Calculated properties

At the rSCAN level, BaAuLiGe2 (I-4m2) (remark: doubtful: it includes the strain energy of another functional's geometry) shows a formation energy of -0.56 eV/atom. According to MN12-SX, B3AlNP3 (Amm2) has a theoretical band gap of 1.11 eV. According to vdW-DF-C09, Rb3NbO4 (I-42m) has a formation energy of -2.37 eV/atom. At the DFT (LDA) level, Zn2Pd6B (Fm-3m) (on the lattice of Mg2Pd6B) shows a theoretical band gap of 0.00 eV. According to DFT (r2SCAN), VMoCr2C2 (Pm) has a mean distance from the V site to its 3 nearest neighbours of 1.991 Å. At the DFT (r2SCAN) level, In2Cu3SnSb3 (Cm) (-3% uniaxial strain along [010]) (remark: doubtful) shows a density of states within about 0.2 eV of the Fermi level of 0.431 states/eV per atom. According to DFT (LDA), Fe2Co2In (R-3m) has a net magnetic moment of 1.52 μB/atom. According to HSE06+D3, C6H16Al2Cl4N2 (P-1) (-0.5% uniaxial strain along [010]) has a theoretical smallest direct gap of 7.240 eV. According to r2SCAN+D3(BJ), GeSeTe (Immm) (at 1.5 GPa) has a density of states within about 0.2 eV of the Fermi level of 0.199 states/eV per atom. According to r2SCAN+rVV10, C22H14N2 (P2_1/c) (at 1 GPa) (remark: doubtful) has a hole mass (harmonic mean over directions) of 2.209 m_e. According to rev-vdW-DF2, CdI2-type SiS2 (P-3m1) (at 2 GPa) has a volume of 17.3 Å³/atom. Experimentally, SiS2 (I-42d) at ambient pressure has a volume of 21.34 Å³/atom (diffraction). At the PET-OMat-S (machine-learned potential) level, Li3GaH6 (C2/m) shows a formation energy of -0.15 eV/atom. At the SevenNet-l3i5 (machine-learned potential) level, Cs2LiMnCl6 (Fm-3m) shows a bulk modulus of 24 GPa. At the PET-OMAD-S (machine-learned potential) level, Cu4In4Se7S (Imm2) (-2.4% uniaxial strain along [010]) shows a volume of 23.5 Å³/atom. According to DFT (LDA), ZrTa5B6 (C2/m) has a density of states within about 0.4 eV of the Fermi level of 0.216 states/eV per atom. According to AM05, Sr2WAgO6 (C2/m) has a density of states within about 0.2 eV of the Fermi level of 0.315 states/eV per atom. According to r2SCAN-L, Ag2CeN2 (P-3m1) (-2.4% biaxial strain in the (0001) plane) has a density of states within about 0.2 eV of the Fermi level of 0.291 states/eV per atom, an energy relative to the unstrained cell of 10.42 meV/atom and a mean in-plane stress, positive in tension of -4.329 GPa. At the SevenNet-l3i5 (machine-learned potential) level, Y3TiN (Pm-3m) shows a shear modulus (Hill average) of 31.09 GPa, a Young's modulus (Hill average) of 82.86 GPa, an elastic constant C11 of 134.4 GPa, an elastic constant C12 of 56.61 GPa, an elastic constant C44 of 26.74 GPa and a Poisson's ratio (Hill average) of 0.333. According to BEEF-vdW, RhNiAgIn3 (Amm2) (-2% biaxial strain in the (001) plane) has a volume of 17.7 Å³/atom. At the PET-OMat-S (machine-learned potential) level, Nb6MnTl (Pm-3) shows a longitudinal speed of sound in a polycrystal of 4.905 km/s, a transverse speed of sound in a polycrystal of 1.835 km/s and an elastic Debye temperature of 237.0 K. According to hybrid DFT (HSE06), ZnAl2B6 (P6/mmm) has a volume of 8.6 Å³/atom. According to BEEF-vdW, Sr2TiIrO6 (C2/m) (on the lattice of Sr2HfIrO6) has a density of states within about 0.2 eV of the Fermi level of 0.487 states/eV per atom. According to DFT (r2SCAN), NaReF6 (R-3m) has a volume of 13.4 Å³/atom. At the DFT-PBEsol level, CoPdNi2Si4 (Pm) (-3% biaxial strain in the (001) plane) shows a volume of 12.0 Å³/atom. According to MACE-MPA-0 (machine-learned potential), InAuSn (I4/mmm) has a lowest optical phonon at the zone centre (negative if imaginary) of 21.35 cm⁻¹. At the DFT-PBEsol level, V3WFe2 (P4/mmm) shows a net magnetic moment of 0.19 μB/atom. According to DFT (LDA), Pt2ZnSi2 (C2/m) has a lowest optical phonon at the zone centre (negative if imaginary) of 53.58 cm⁻¹. At the DFT-PBEsol level, KBaHgSb (P4/nmm) shows an onset of strong absorption (10 per μm) of 1.028 eV, a reflectance at 589 nm of 55.65 %, a refractive index at 589 nm of 3.347, a refractive index at 193 nm of 0.964 and an extinction coefficient at 193 nm of 1.728. According to DFT (r2SCAN), Co2Ag2Ru (I4mm) (remark: doubtful: it relaxed to a cell whose proportions differ from the given one's by over 8%) has a volume of 14.3 Å³/atom. According to DFT-PBEsol, Sn2C (Fm-3m) has a volume of 20.4 Å³/atom. At the PET-OMat-S (machine-learned potential) level, Pb4Sn3Se2Te5 (R3m) shows a volume of 32.8 Å³/atom. At the MS-PBEl level, InAlPAs (I4_1md) shows a volume of 20.0 Å³/atom.